{"compound": "SnSi5(11-20) slab", "space_group": "P3m1", "system": "slab thickness 8.0 Å, H-passivated", "method": "HSE06@PBE", "electron affinity [eV]": 3.25}
{"compound": "monoclinic molybdenum(IV) telluride", "system": "free-standing 2D crystal, 2L", "method": "LDA", "work function [eV]": 4.69, "expt.": "MoTe2 (1T' (monoclinic), P21/m): work function = 4.5 eV (film, UPS)"}
{"compound": "GaBAsSb", "space_group": "R3m", "system": "neutral interstitial Ga, 28-atom supercell, referenced to the pure elements", "method": "GGA-PBEsol", "remark": "doubtful: it includes the strain energy of another functional's geometry", "defect formation energy [eV]": 3.64}
{"compound": "villiaumite (sodium fluoride)", "method": "GGA-PBE", "computed band gap [eV]": 6.82, "expt.": "band gap = 11.5 eV (approximate value)"}
{"compound": "disodium acetylide (NaC)", "space_group": "Immm", "method": "r²SCAN", "highest zone-centre vibration of the computed cell [cm⁻¹]": 1908}
{"compound": "PtAl7", "space_group": "Fmmm", "method": "r²SCAN", "density of states within about 0.4 eV of the Fermi level [states/eV per atom]": 0.305}
{"compound": "ScAgGe", "space_group": "P-62m", "method": "revTPSS", "density of states within about 0.4 eV of the Fermi level [states/eV per atom]": 0.235}
{"compound": "HfSiO4", "space_group": "Cmmm", "system": "(010) surface, 9.8 Å film", "method": "GGA-PBEsol", "electron affinity [eV]": 5.85}
{"compound": "Pt", "space_group": "Fm-3m", "system": "neutral Pt interstitial, 27-atom cell, from the pure elements", "method": "EAM (force field)", "defect formation energy [eV]": 5.72}
{"compound": "ordered In0.5Ga0.5S", "space_group": "Pmn21", "method": "HSE06@PBE", "computed widest gap near the Fermi level [eV]": 2.139, "computed gap between filled and empty levels [eV]": 2.139}
{"compound": "ordered W0.5Mo0.5Ge0.5Si1.5", "space_group": "P4mm", "method": "PET-MAD-S 1.6 (machine-learned potential)", "energy of formation [eV per atom]": -0.27}
{"compound": "Ge6Si5C", "space_group": "P3m1", "system": "neutral Ge vacancy (site 2 of 6), 36-atom cell, from the pure elements", "method": "PET-OMAD-S (machine-learned potential)", "defect formation energy [eV]": 1.98}
{"compound": "CuAl6", "space_group": "C2/m", "system": "(100) surface, 16.8 Å film", "method": "GGA-PBEsol", "computed band gap [eV]": 0.00}
{"compound": "ordered SnS1.75Se0.25", "space_group": "R3m", "system": "neutral S antisite on the Sn site (next to 6 S), 24-atom supercell, referenced to the pure elements", "method": "PET-OMAD-S (machine-learned potential)", "defect formation energy [eV]": 2.69}
{"compound": "ordered In0.4Ga0.2Al0.4P(11-20) slab", "space_group": "R3m", "system": "8.0 Å thin film", "method": "BLYP", "ionization potential [eV]": 5.23}
{"compound": "ordered Al0.25Ga0.75H3", "space_group": "R-3m", "method": "GGA-PBEsol", "mean electron mass [electron masses]": 0.31}
{"compound": "TaMoS4", "space_group": "P-6m2", "system": "In-for-Mo substitution, sublattice concentration 1/4", "method": "PBE+D3(BJ)", "lattice constant a [Å]": 3.298, "lattice constant c [Å]": 11.94, "mean distance from the doped site to its 6 nearest neighbours [Å]": 2.573, "change in volume per atom [%]": 3.834}
{"compound": "BiSbSe2Te", "system": "neutral vacancy on the Se sublattice (next to 1 Bi and 2 Sb) in a sheet, 20-atom supercell, referenced to the pure elements", "method": "PET-OMAD-S (machine-learned potential)", "defect formation energy [eV]": 1.24}
{"compound": "GaInAsSb", "space_group": "Pmm2", "system": "Ge substituting for Ga, 12.5% Ge", "method": "GGA-PBEsol", "computed gap between filled and empty levels [eV]": 0.000}
{"compound": "B1 lead monoselenide(001) slab", "system": "6.1 Å thin film", "method": "GGA-PBEsol", "electron affinity [eV]": 3.26, "expt.": "PbSe (Fm-3m): electron affinity = 4.2 eV"}
{"compound": "PtNiSi2", "space_group": "P4mm", "system": "(110) surface, 9.2 Å film", "method": "RPBE", "work function [eV]": 4.68}
{"compound": "Li3Cl2I(110) slab", "space_group": "I4/mmm", "system": "8.2 Å thin film", "method": "GGA-PBEsol", "surface energy [J/m²]": 0.05}
{"compound": "hcp aluminium(10-11) slab", "system": "10.9 Å thin film", "method": "LDA", "density of states within about 0.2 eV of the Fermi level [states/eV per atom]": 0.482}
{"compound": "ScCuSi", "space_group": "P31m", "system": "neutral Cu antisite on the Sc site, 27-atom supercell, referenced to the pure elements", "method": "MACE-MPA-0 (machine-learned potential)", "defect formation energy [eV]": 2.33}